{"formula": "CeHf6N9", "sg": "R-3, no. 148", "xc": "DFT-PBEsol", "remark": "the magnetic order is undecided", "maximum local magnetic moment [μB]": 0.41, "magnetization [T]": 0.00, "absolute value of the spin polarization at EF [%]": 0.00, "energy of the lowest non-ferromagnetic order relative to the ferromagnetic state [meV per magnetic atom]": -1}
{"formula": "CeNdAl2O6", "sg": "R32", "xc": "r²SCAN+U", "remark": "4f moments left out; the magnetic order is undecided", "maximum local magnetic moment [μB]": 0.95, "magnetization [T]": 0.11, "energy of the lowest non-ferromagnetic order relative to the ferromagnetic state [meV per magnetic atom]": 0.0}
{"formula": "GdScTeO6", "sg": "P321, no. 150", "xc": "DFT-r2SCAN", "remark": "the magnetic order is undecided", "maximum local magnetic moment [μB]": 6.85, "magnetization [T]": 0.70, "energy of the lowest non-ferromagnetic order relative to the ferromagnetic state [meV per magnetic atom]": 0.0}
{"formula": "Th2CuAl", "sg": "Amm2", "xc": "DFT-r2SCAN", "remark": "the magnetic order is undecided", "maximum local magnetic moment [μB]": 0.12, "magnetization [T]": 0.07, "absolute value of the spin polarization at EF [%]": 17, "energy of the lowest non-ferromagnetic order relative to the ferromagnetic state [meV per magnetic atom]": 0.0}
{"formula": "Ca6Ni16Si7", "sg": "Fm-3m, no. 225", "xc": "DFT-r2SCAN", "maximum local magnetic moment [μB]": 0.21, "magnetization [T]": 0.08, "absolute value of the spin polarization at EF [%]": 19, "energy of the lowest non-ferromagnetic order relative to the ferromagnetic state [meV per magnetic atom]": 16}
{"formula": "Ag3Nb4O12", "sg": "R-3, no. 148", "xc": "DFT-r2SCAN", "maximum local magnetic moment [μB]": 0.30, "magnetization [T]": 0.05, "absolute value of the spin polarization at EF [%]": 88, "energy of the lowest non-ferromagnetic order relative to the ferromagnetic state [meV per magnetic atom]": 13}
{"formula": "BaRuO4", "sg": "P21/c, no. 14", "xc": "DFT-r2SCAN", "maximum local magnetic moment [μB]": 0.79, "magnetization [T]": 0.00, "energy of the lowest non-ferromagnetic order relative to the ferromagnetic state [meV per magnetic atom]": -5}
{"formula": "Fe3Ga2", "sg": "C2/m, no. 12", "xc": "DFT-r2SCAN", "maximum local magnetic moment [μB]": 2.67, "magnetization [T]": 1.38, "absolute value of the spin polarization at EF [%]": 45, "energy of the lowest non-ferromagnetic order relative to the ferromagnetic state [meV per magnetic atom]": 70.4}
{"formula": "Li17MnN6", "sg": "Immm, no. 71", "xc": "DFT-r2SCAN", "maximum local magnetic moment [μB]": 3.18, "magnetization [T]": 0.00, "energy of the lowest non-ferromagnetic order relative to the ferromagnetic state [meV per magnetic atom]": -6}
{"formula": "CoPt3", "sg": "Cmmm, no. 65", "experiment": "CoPt3 (L1_2 ordered, Pm-3m): ordered moment = 1.64 μB (for Co, bulk, chemically ordered, polarized neutron scattering); CoPt3 (Pm-3m): saturation magnetisation = 0.377 T", "xc": "DFT-r2SCAN", "maximum local magnetic moment [μB]": 2.20, "magnetization [T]": 0.54, "absolute value of the spin polarization at EF [%]": 20, "energy of the lowest non-ferromagnetic order relative to the ferromagnetic state [meV per magnetic atom]": 5}
{"formula": "CoRh2Zn", "sg": "P4/mmm, no. 123", "xc": "DFT-r2SCAN", "maximum local magnetic moment [μB]": 2.40, "magnetization [T]": 0.82, "absolute value of the spin polarization at EF [%]": 57, "energy of the lowest non-ferromagnetic order relative to the ferromagnetic state [meV per magnetic atom]": 175}
{"formula": "Bi4Nb10WTcO36", "sg": "P-1, no. 2", "xc": "r²SCANh", "remark": "the magnetic order is undecided", "maximum local magnetic moment [μB]": 1.65, "magnetization [T]": 0.05}
{"formula": "SmCoAl", "sg": "Pnma, no. 62", "xc": "DFT-r2SCAN", "remark": "4f moments left out", "maximum local magnetic moment [μB]": 0.96, "magnetization [T]": 0.00, "absolute value of the spin polarization at EF [%]": 0.00, "energy of the lowest non-ferromagnetic order relative to the ferromagnetic state [meV per magnetic atom]": -18}
{"formula": "CrSn6Ge6Te13", "sg": "R3", "xc": "DFT-r2SCAN", "maximum local magnetic moment [μB]": 3.87, "magnetization [T]": 0.06, "absolute value of the spin polarization at EF [%]": 97, "energy of the lowest non-ferromagnetic order relative to the ferromagnetic state [meV per magnetic atom]": 4}
{"formula": "Mg2Ta2Mo3Si2N10", "sg": "C2/m, no. 12", "xc": "DFT-r2SCAN", "remark": "the magnetic order is undecided", "maximum local magnetic moment [μB]": 1.25, "magnetization [T]": 0.12, "absolute value of the spin polarization at EF [%]": 78, "energy of the lowest non-ferromagnetic order relative to the ferromagnetic state [meV per magnetic atom]": 0.0}
{"formula": "Sr7RuBi2", "sg": "Cmc21, no. 36", "xc": "r²SCAN+rVV10", "remark": "the magnetic order is undecided", "maximum local magnetic moment [μB]": 0.08, "magnetization [T]": 0.00, "absolute value of the spin polarization at EF [%]": 1}
{"formula": "Ni2Te", "sg": "C2/m, no. 12", "xc": "DFT-r2SCAN", "remark": "the magnetic order is undecided", "maximum local magnetic moment [μB]": 0.58, "magnetization [T]": 0.08, "absolute value of the spin polarization at EF [%]": 14, "energy of the lowest non-ferromagnetic order relative to the ferromagnetic state [meV per magnetic atom]": -1.7}
{"formula": "Ca15Sn16RuO48", "sg": "R3, no. 146", "xc": "B3LYP", "maximum local magnetic moment [μB]": 2.70, "magnetization [T]": 0.04}
{"formula": "monoclinic CoGeO3", "experiment": "ordered moment = 4.39 μB (single crystal, for Co, 3 K, single-crystal neutron diffraction)", "xc": "r²SCAN+U", "maximum local magnetic moment [μB]": 2.62, "magnetization [T]": 0.00, "energy of the lowest non-ferromagnetic order relative to the ferromagnetic state [meV per magnetic atom]": -4}
{"formula": "Co3NiPd2", "sg": "Pm", "xc": "DFT-r2SCAN", "maximum local magnetic moment [μB]": 2.13, "magnetization [T]": 1.15, "absolute value of the spin polarization at EF [%]": 59, "energy of the lowest non-ferromagnetic order relative to the ferromagnetic state [meV per magnetic atom]": 104}
{"formula": "KCa6V4O17", "sg": "C2/m", "xc": "r²SCAN+U", "remark": "the magnetic order is undecided", "maximum local magnetic moment [μB]": 0.94, "magnetization [T]": 0.03, "energy of the lowest non-ferromagnetic order relative to the ferromagnetic state [meV per magnetic atom]": 0.0}
{"formula": "Cr2RhPt2", "sg": "I4/mmm, no. 139", "xc": "DFT-r2SCAN", "maximum local magnetic moment [μB]": 2.87, "magnetization [T]": 0.00, "absolute value of the spin polarization at EF [%]": 0.00, "energy of the lowest non-ferromagnetic order relative to the ferromagnetic state [meV per magnetic atom]": -376}
{"formula": "MnHfO3", "sg": "Ibca", "xc": "r²SCAN+U", "maximum local magnetic moment [μB]": 4.21, "magnetization [T]": 0.00, "energy of the lowest non-ferromagnetic order relative to the ferromagnetic state [meV per magnetic atom]": -12}
{"formula": "Ti5TcO12", "sg": "P-421m, no. 113", "xc": "DFT-r2SCAN", "maximum local magnetic moment [μB]": 1.58, "magnetization [T]": 0.00, "energy of the lowest non-ferromagnetic order relative to the ferromagnetic state [meV per magnetic atom]": -101}
{"formula": "Ba2Gd5Te7", "sg": "I4/mmm", "xc": "DFT-r2SCAN", "maximum local magnetic moment [μB]": 7.16, "magnetization [T]": 0.00, "absolute value of the spin polarization at EF [%]": 0.00, "energy of the lowest non-ferromagnetic order relative to the ferromagnetic state [meV per magnetic atom]": -45}
{"formula": "Ho5Mn2O12", "sg": "C2/m, no. 12", "xc": "r²SCAN+U", "remark": "4f moments left out", "maximum local magnetic moment [μB]": 2.55, "magnetization [T]": 0.25, "absolute value of the spin polarization at EF [%]": 98, "energy of the lowest non-ferromagnetic order relative to the ferromagnetic state [meV per magnetic atom]": 10}
{"formula": "FeAs2", "sg": "Pnnm", "xc": "r²SCAN+rVV10", "maximum local magnetic moment [μB]": 0.75, "magnetization [T]": 0.00, "absolute value of the spin polarization at EF [%]": 0.00, "energy of the lowest non-ferromagnetic order relative to the ferromagnetic state [meV per magnetic atom]": -122.3}
{"formula": "Cu6PtO8", "sg": "Immm, no. 71", "xc": "DFT-r2SCAN", "maximum local magnetic moment [μB]": 0.58, "magnetization [T]": 0.13, "absolute value of the spin polarization at EF [%]": 87, "energy of the lowest non-ferromagnetic order relative to the ferromagnetic state [meV per magnetic atom]": -15}
{"formula": "Co5Cu3Al8", "sg": "Pm-3m, no. 221", "xc": "DFT-r2SCAN", "maximum local magnetic moment [μB]": 1.37, "magnetization [T]": 0.05, "absolute value of the spin polarization at EF [%]": 8, "energy of the lowest non-ferromagnetic order relative to the ferromagnetic state [meV per magnetic atom]": -8}
{"formula": "BaMo(PO4)2", "sg": "C2/m, no. 12", "experiment": "ordered moment = 1.42 μB (monoclinic yavapaiite-type, for Mo, 1.5 K, neutron powder diffraction)", "xc": "r²SCAN+U", "maximum local magnetic moment [μB]": 1.10, "magnetization [T]": 0.00, "energy of the lowest non-ferromagnetic order relative to the ferromagnetic state [meV per magnetic atom]": -7}
{"formula": "Ni3Cu", "sg": "I4/mmm, no. 139", "xc": "DFT-r2SCAN", "maximum local magnetic moment [μB]": 0.75, "magnetization [T]": 0.52, "absolute value of the spin polarization at EF [%]": 63, "energy of the lowest non-ferromagnetic order relative to the ferromagnetic state [meV per magnetic atom]": 55}
{"formula": "W2O5", "sg": "P2/m, no. 10", "xc": "r²SCAN+U", "maximum local magnetic moment [μB]": 0.66, "magnetization [T]": 0.00, "absolute value of the spin polarization at EF [%]": 0.00, "energy of the lowest non-ferromagnetic order relative to the ferromagnetic state [meV per magnetic atom]": -11}